crystal, symmetry, system, method, volume [Å³ per atom], measured
Al2BP3, P3m1, -, PET-OMat-S (machine-learned potential), 17.8, -
Rh2PtCu3, #38, -, optB88-vdW, 13.4, -
RbMg2BO3Br2, #155, -, r2SCAN meta-GGA, 24.2, -
KNa2VO4, #121, at 5 GPa, HSE06 hybrid DFT, 13.8, -
Ba2PtAu, Amm2, -, DFT (PBEsol), 29.9, -
PbSnSe2, #123, +0.8% biaxial strain in the (001) plane, r2SCAN+SOC, 28.6, -
spinel Na2WO4, -, -, DFT (PBEsol), 13.6, "volume = 13.59 Å³/atom (298 K, diffraction)"
BeTe, #164, -, HSE06+D3, 23.4, -
Zr4GaO2S, #187, -, SevenNet-0 (machine-learned potential), 16.0, -
NbTi2Mo3, Amm2, -, DFT (PBEsol), 15.7, -
B-Ta2O5, #15, -, SevenNet-l3i5+D3(BJ) (machine-learned potential), 12.1, Ta2O5 (Pmmm): volume = 12.73 Å³/atom (diffraction)
Ba2AgAsO6, #87, -, HSE06 hybrid DFT, 13.5, -
In2GeS, #166, -, r2SCAN+SOC, 22.5, -
NbMoSeTe3, #156, -3% biaxial strain in the (0001) plane, r2SCAN+rVV10, 24.2, -
Ag3Cu, #194, -, WC, 15.4, -
YZrCu2In2, P-6m2, -, DFT (PBEsol), 19.8, -